Within r²SCAN0, Li2MoO3(TeO3) (P21/c, monoclinic) is found to have an E_f of -1.88 eV/atom.

Within optB86b-vdW, α-cadmium sulphate is found to have an E_f of -1.45 eV/atom. Experiment gives CdSO4 (Pmn21) a formation enthalpy of -935 kJ/mol (298 K).

Within r2SCAN, 1T-titanium(IV) sulfide is found to have an E_f of -1.50 eV/atom. In experiments on it, the formation enthalpy is -407 kJ/mol (powder, thermochemical tables of Kubaschewski et al.).

Within SCAN, Y5Si3 (P63/mcm) is found to have an E_f of -0.77 eV/atom.

WB4 (tungsten tetraboride) (P63/mmc, hexagonal) was studied in B3LYP, where its E_f equals -0.18 eV/atom.

Within rVV10, wurtzite indium(III) nitride is found to have an E_f of 0.04 eV/atom. As measured, it has a formation enthalpy of -4.2 kcal/mol (298 K).

Sr2Bi2O5 (Pnma, orthorhombic) was studied in SCAN, where its E_f equals -2.04 eV/atom.

Within RPBE, NdAlGe (I41md) is found to have an E_f of -0.66 eV/atom.

Within PBE0, FeB-type LaSi (Pnma) is found to have an E_f of -0.84 eV/atom. Experiment gives it a formation enthalpy of -0.65 eV/atom (298 K).

rock-salt europium(II) sulfide was studied in PBE, where its E_f equals -2.18 eV/atom. Measurements on it find a formation enthalpy of -106.7 kcal/mol, or -2.313 eV/atom (298 K).

pyrochlore La2Hf2O7 (Fd-3m) was studied in r²SCAN+rVV10, where its E_f equals -3.90 eV/atom.

Within r²SCAN+rVV10, Tl2Cu2SnS4 (Ibam, orthorhombic) is found to have an E_f of -0.41 eV/atom.

Within HSE06, C40 niobium disilicide (P6222, hexagonal) is found to have an E_f of -0.62 eV/atom. When it is measured, the formation enthalpy is -32.1 kcal/mol (298 K).

TlAgTe2 (I-4m2) was studied in optB86b-vdW, where its E_f equals -0.01 eV/atom. When TlAgTe2 (I-4m2) is measured, the formation enthalpy is -71.51 kJ/mol (298 K, EMF).

Within vdW-DF3-opt2, NdPO4 (P21/c) is found to have an E_f of -3.17 eV/atom. Experimentally, NdPO4 (P21/c) has a formation enthalpy of -1965 kJ/mol (monazite, powder, 298.15 K, high temperature drop solution calorimetry).

Within r²SCAN+rVV10, L12 Cu3Au (Pm-3m, cubic) is found to have an E_f of -0.04 eV/atom. As measured, it has a formation enthalpy of -29 kJ/mol, or -0.074 eV/atom (320 K).

Mg4Nb2O9 (P-3c1, trigonal) was studied in revPBE+D3, where its E_f equals -2.71 eV/atom. Experiment gives it a formation enthalpy of -4424 kJ/mol (powder, DSC heat of reaction of MgO with Nb2O5).

Within PBEsol, D024 TiNi3 is found to have an E_f of -0.51 eV/atom. When it is measured, the formation enthalpy is -168.8 kJ/mol (298 K, direct synthesis calorimetry).

LuAu2 (I4/mmm) was studied in LDA, where its E_f equals -0.90 eV/atom.

tetragonal CsPb2Br5 was studied in HSE06, where its E_f equals -1.26 eV/atom.

orthorhombic cesium lead tribromide was studied in r²SCAN-L, where its E_f equals -1.46 eV/atom.

Within r2SCAN, K2S (potassium sulphide) (Fm-3m, cubic) is found to have an E_f of -1.27 eV/atom. In experiments on it, the formation enthalpy is -380.6 kJ/mol (powder, 298.15 K, National Bureau of Standards selected value from evaluated thermochemical measurements).

Within PBE, EuZnGeS4 (Fddd, orthorhombic) is found to have an E_f of -0.96 eV/atom.

V5Ge3 (I4/mcm, tetragonal) was studied in BLYP, where its E_f equals -0.20 eV/atom. Measurements on V5Ge3 (I4/mcm) find a formation enthalpy of -331.8 kJ/mol, or -0.4299 eV/atom (tetragonal, 298 K).